First-principles data

With LAK, we obtain for SiSe2 [Fdd2] (remark: doubtful: it includes the strain energy of another functional's geometry) a formation energy per atom of -0.4 eV/atom. Experimentally, SiSe2 (phase not stated) has a formation enthalpy of -177.6 kJ/mol (single crystal, 298.15 K, fluorine combustion calorimetry).

With PBEsol, we obtain for the (110) surface of Si2N2O [Cmc21] (18.8 Å film) an E_vac − E_VBM of 6.8 eV.

Calculations on silicon dioxide [#33] with HSE06@PBE yield a calculated band gap of 7.4 eV. Measurements on SiO2 (amorphous, fused silica) find a band gap of 9.0 eV (298 K).

Calculations on the (100) surface of rammelsbergite (NiAs2) [Pnnm] (9.3 Å film) with PBEsol yield a work function Φ of 4.8 eV.

With HSEsol, we obtain for a rock-salt strontium telluride(110) slab (9.4 Å film) a calculated band gap of 2.4 eV. Experiment gives bulk SrTe (Fm-3m) a smallest direct gap of 3.6 eV (optical spectroscopy).

Calculations on Ge2BiSb3Te4Se4 [Cm] with r²SCAN (remark: doubtful: it includes the strain energy of another functional's geometry) yield a formation energy per atom of -0.1 eV/atom.

With PBE, we obtain for monoclinic aluminium niobate a mean nearest-neighbour (NN) distance of niobium for a coordination number of 6 of 2.031 angstrom.

Calculations on ScGaN2 [#156] with PET-OMat-S (machine-learned potential) yield a V/N of 13 A^3/atom.